First-principles data

SnMoSe4 (space group P-3m1), on the lattice of SnMoS4 by rev-vdW-DF2 => calculated E_gap 0.0 eV
SnCdSSe, sheet by LDA (remark: doubtful) => calculated E_gap 0.3 eV
wurtzite GaP, +1% biaxial strain in the (0001) plane by PBE => calculated E_gap 1.1 eV; vs observed: GaP (P63mc): band gap = 2.19 eV (nanostructure, film, 10 K, photoluminescence excitation)
orthorhombic SnF2, +2% uniaxial strain along [100] by HSE06@PBE => calculated E_gap 4.2 eV
CuCNTe (space group R3m) by GW (G₀W₀@PBE) => calculated E_gap 2.3 eV
BaNbMnSb2 (space group I-4m2) by PBEsol => calculated E_gap 0.0 eV
TiO2 (space group Fd-3m) by HSE06 => calculated E_gap 4.8 eV; vs observed: TiO2 (anatase, I41/amd): band gap = 3.2 eV (bulk value)
LaTaO4 (space group P2/c) by r2SCAN => calculated E_gap 4.4 eV
AuCu2 (space group Fm-3m) by LDA => calculated E_gap 0.0 eV
Ta3N5 (space group Imm2) by GLLB-SC => calculated E_gap 2.7 eV
CsNbF6 (space group R-3), -1.5% uniaxial strain along [0001] by HSE06@PBE => calculated E_gap 8.2 eV
Au2SO4 (space group Fddd) by r²SCAN+D4 => calculated E_gap 1.3 eV
TaMo3N4 (space group R-3m), at 1.5 GPa by LDA => calculated E_gap 0.0 eV
HgZnTe2 (space group P3m1), on the lattice of CdZnTe2 by PBE+U => calculated E_gap 0.0 eV
Ga4TeSe2S (space group P3m1) by GW (G₀W₀@PBE) => calculated E_gap 1.1 eV
Mo2S2SeTe (space group P3m1), -2% uniaxial strain along [11-20] by HSE06 => calculated E_gap 0.6 eV